- ZrHfO₄ (I-4m2), under biaxial strain of -1.5% in the (001) plane: DFT (r2SCAN) (remark: doubtful) harmonic average of the effective mass of holes over crystal directions 1.293 m_e
- CdCrO₄ (I4₁/amd): MACE-MPA-0 (machine-learned potential) (remark: without LO-TO splitting) highest phonon wavenumber at q = 0 (without LO–TO splitting) 883 cm-1
- Mo3TlTe3 (P63/m), +0.75% uniaxial strain along [11-20]: DFT (PBEsol) volume 25.0 Å3/atom [experiment: unstrained Mo3TlTe3 (P63/m): volume 25.20 Å³/atom (diffraction)]
- YRuBi (F-43m): vdW-DF2 C44 22.99 GPa, ν_VRH 0.338, isotropic aggregate VP 3.623 km/s, polycrystalline shear wave velocity 1.794 km/s, Debye temperature ΘD from the average sound velocity 199.4 K
- CdMnS₂ (Cm), in the CdZnS₂ lattice: DFT (PBE) magnetization M 1.25 μ_B/atom
- Sn5C3 (P-43m): DFT (r2SCAN) volume 20.3 Å3/atom
- BiRuO3 (R3m): MACE-MPA-0 (machine-learned potential) B0 117 GPa
- Nb₄MoCN₄ (R3m), at 7.5 GPa: DFT (LDA) electronic DOS in a window of about ±0.2 eV centered on the Fermi energy 0.432 states/eV per atom
- HfSiO₄ (Cmmm): MS2 theoretical band gap 2.14 eV [experiment: HfSiO4 (amorphous): band gap 6.0 eV]
- InGa₂Al₃As₆ (Pm), +3% shear deformation between [010] and [001]: HSE06@PBE theoretical lowest direct bandgap 1.435 eV
- CdTiAs₂ (R3m): PET-OMAD-S (machine-learned potential) volume 24.1 Å3/atom
- SrCaHf₂O₆ (I-42m), under biaxial strain of -2.4% in the (001) plane: DFT (PBEsol) (remark: doubtful) harmonic average of the effective mass of holes over crystal directions 0.830 m_e
- WMo (Cmmm), biaxially strained by +2.4% in the (100) plane, cell otherwise fixed: EAM (force field) total energy per atom referenced to zero strain 37.27 meV atom⁻¹, mean biaxial stress (tension positive) 14.90 GPa
- VN (P4/nmm): PET-MAD-S 1.6 (machine-learned potential) energy relative to the rock-salt phase -24.72 meV atom⁻¹
- BaSrZrSnO6 (Pmmm): rVV10+U (remark: doubtful) harmonic average of the effective mass of holes over crystal directions 1.202 m_e
- VMoSe₄ (P-6m2): DFT (PBE) magnetization M 0.15 μ_B/atom
- Hf₃ZrO₈ (P-42m), -0.5% uniaxial deformation along [001]: PET-MAD-S 1.6 (machine-learned potential) total energy per atom referenced to zero strain 0.250 meV atom⁻¹, uniaxial normal stress (compression negative) -1.497 GPa
- lonsdaleite (C) (P63/mmc): RPBE theoretical band gap 3.46 eV [experiment: C (phase not stated): band gap 5.2 eV]
- NbTaV₂Si₄ (Pmmm), at 8 GPa: DFT (PBEsol) electronic DOS in a window of about ±0.2 eV centered on the Fermi energy 0.580 states/eV per atom
- Sc2MnO4 (P4/ncc): PBE+U volume 11.7 Å3/atom
- Li₈SnO₆ (R-3): SevenNet-l3i5 (machine-learned potential) formation enthalpy -1.87 eV per atom
- InGaAs₂ (Amm2): DFT (PBE) cell parameter a 4.213 Å, length of lattice vector b 16.88 Å, c-axis length 11.95 Å, calculated density 5.228 g cm⁻³, mean nearest-neighbour distance 2.543 Å, minimum pair distance r_min around Ga sites 2.469 Å
- Fe₂CoNi (P2/m), +2% axial strain along [010] at fixed cross-section: DFT (PBEsol) mean nearest-neighbour distance 2.410 Å, min. Ni–1NN distance 2.410 Å, maximum first-shell Ni–neighbour separation r_max 2.460 Å
- ZnCo3C (Pm-3m), no spin: DFT (PBEsol) relative energy (reference: run with ferromagnetic initial moments) 10.41 meV per Co atom
- α-PbO2-type GeO₂ (Pbcn): HSE06@PBE theoretical lowest direct bandgap 3.132 eV [experiment: GeO2 (rutile, P42/mnm): band gap 4.68 eV (10 K, optical absorption)]
- GaB₇N₄P₄ (Pmm2): DFT (LDA) (remark: doubtful: it includes the strain energy of another functional's geometry) formation enthalpy -0.44 eV per atom
- Cd2BiTaO6 (R-3): DFT (PBE) (remark: without LO-TO splitting) highest phonon wavenumber at q = 0 (without LO–TO splitting) 712 cm-1
- Y₂TeSe (R-3m): DFT (PBEsol) electronic DOS in a window of about ±0.2 eV centered on the Fermi energy 0.433 states/eV per atom
- ZrS₂ (Pca2₁): DFT (PBEsol) CBM effective mass 0.81 m_e
- Ni2NCl (P-4m2): PET-OMat-S (machine-learned potential) formation enthalpy 0.04 eV per atom
- MnAu₂ (I4/mmm): DFT (PBEsol) electronic DOS in a window of about ±0.2 eV centered on the Fermi energy 0.312 states/eV per atom, average band velocity magnitude at EF 8.156 10⁵ m/s, spin polarization ratio near the Fermi energy 0.45 %, largest local magnetic moment (spin contribution) 3.713 μB [experiment: ordered moment 3.04 μB (tetragonal, for Mn, 290 K)]
- HfSnS₂Se₂ (P3m1), under biaxial strain of +2% in the (0001) plane: DFT (LDA) theoretical band gap 0.28 eV